formula & space group & system & experiment & functional & remark & result \\
\hline
niobium tungsten sulfide NbW₂S₆ & - & freestanding sheet, +2.4% uniaxial strain along the shortest lattice vector & - & DFT-PBE & - & D(E) averaged from about 0.2 eV below to about 0.2 eV above E_F 0.309 states/eV per atom; energy difference ΔE with respect to the unstrained lattice 6.455 meV atom⁻¹; 2D uniaxial stress σ (positive in tension) 2.776 N/m \\
InPS4 & I-4 & +3% uniaxial strain along [100], other dimensions held & - & MACE-MPA-0 (machine-learned potential) & - & energy difference ΔE with respect to the unstrained lattice 2.006 meV atom⁻¹; σ (uniaxial, tension positive) 0.819 GPa \\
magnesium zinc oxide Mg₂ZnO₃ & I4/mmm, no. 139 & - & - & DFT (LDA) & - & volume per atom 9.3 A^3/atom \\
lithium aluminum tantalum oxide Li₄AlTaO₆ & Amm2, no. 38 & (100) biaxial strain, ε = +3% & - & PET-MAD-S 1.6 (machine-learned potential) & - & energy difference ΔE with respect to the unstrained lattice 7.269 meV atom⁻¹; mean biaxial stress (tension positive) 3.493 GPa \\
PtPdGeSi & Pmc2₁, no. 26 & - & - & SevenNet-0 (machine-learned potential) & - & formation energy -0.52 eV atom⁻¹ \\
cadmium mercury telluride CdHgTe₂ & P3m1, no. 156 & - & - & PET-OMat-S (machine-learned potential) & - & bulk elastic modulus 31 GPa \\
bcc elemental sodium & - & pressure: 4 GPa & Na (Im-3m) at ambient pressure: volume 37.98 Å³/atom (78 K, diffraction) & PET-OMat-S (machine-learned potential) & - & volume per atom 27.5 A^3/atom \\
Y3GaC & Pm-3m & - & - & DFT-PBE & - & volume per atom 23.0 A^3/atom \\
W₆Ag intermetallic & Fmmm, no. 69 & (100) biaxial strain, ε = +1.6% & - & DFT-PBE & doubtful & energy difference ΔE with respect to the unstrained lattice 10.28 meV atom⁻¹ \\
Al₅P₃As₂ & R3m, no. 160 & - & - & PET-MAD-S 1.6 (machine-learned potential) & - & formation energy -0.68 eV atom⁻¹ \\
baddeleyite-type TiO2 & P21/c & +3% biaxial strain in the (100) plane & unstrained TiO2 (P21/c): volume 8.68 Å³/atom (diffraction) & DFT-PBEsol & - & volume per atom 10.0 A^3/atom \\
hafnium zirconium titanium nitride Hf₂Zr₃Ti₃N₈ & P2/m, no. 10 & (001) biaxial strain, ε = -1.5% & - & DFT-PBEsol & - & unit-cell edge length a 6.147 Å; length of lattice vector b 3.082 Å; unit-cell edge length c 8.910 Å; mass density 8.718 g/cc; mean nearest-neighbour distance 2.151 Å; minimum first-shell distance around N 2.109 Å \\
niobium tungsten molybdenum selenide NbWMo₂Se₈ & P3m1, no. 156 & pressure: 8 GPa & - & DFT (LDA) & - & D(E) averaged from about 0.4 eV below to about 0.4 eV above E_F 0.211 states/eV per atom \\
platinum cobalt boride PtCoB₂ & I4̄m2, no. 119 & (001) biaxial strain, ε = +1.5% & - & DFT-r2SCAN & - & theoretical E_gap 0.00 eV \\
Cd₂SeTe & P3m1, no. 156 & - & - & Stillinger-Weber (force field) & - & lowest zone-center optical phonon frequency (negative if imaginary) 62.56 cm⁻¹ \\
MnNi₄Co₅ intermetallic & P3m1, no. 156 & +3% [11̄00] uniaxial strain, lateral dimensions fixed & - & PET-OMat-S (machine-learned potential) & - & energy difference ΔE with respect to the unstrained lattice 9.019 meV atom⁻¹; σ (uniaxial, tension positive) 8.771 GPa \\
ScInAl2As4 & P3m1 & +0.75% biaxial strain in the (0001) plane & - & PET-OMAD-S (machine-learned potential) & - & volume per atom 25.6 A^3/atom \\
BaAl₄ intermetallic & I4/mmm, no. 139 & uniaxially strained by +0.75% along [001] & - & revPBE+SOC & - & D(E) averaged from about 0.2 eV below to about 0.2 eV above E_F 0.276 states/eV per atom \\
ruthenium cobalt nickel silicide RuCoNiSi₆ & Imm2, no. 44 & - & - & DFT (LDA) & - & largest Ni–ligand distance in the first coordination shell 2.335 Å \\
c-boron nitride & - & - & longitudinal speed of sound 16000 m/s (zinc blende, orientational average, inelastic X-ray scattering), transverse speed of sound 11200 m/s (zinc blende, orientational average, inelastic X-ray scattering), Debye temperature 1700 K (zincblende) & r²SCAN+rVV10 & - & polycrystalline P-wave velocity 16.32 km/s; polycrystalline transverse sound velocity 10.74 km/s; Debye temperature from elastic wave velocities 1939 K \\
In₅NP₃As & P1, no. 1 & P1 ordering & - & GFN1-xTB (tight binding) & - & volume per atom 24.6 A^3/atom \\
GeSnO₄ & P2₁/c, no. 14 & (001) biaxial strain, ε = +0.8% & - & rigid-ion Morse (force field) & - & volume per atom 10.7 A^3/atom \\
indium scandium oxide InScO₃ & P2/m, no. 10 & - & - & DFT-PBE & - & volume per atom 12.2 A^3/atom \\
In₃GaSe₃S & P3m1, no. 156 & (0001) biaxial strain, ε = +1.5% & - & HSE06@PBE & - & theoretical E_gap 0.79 eV \\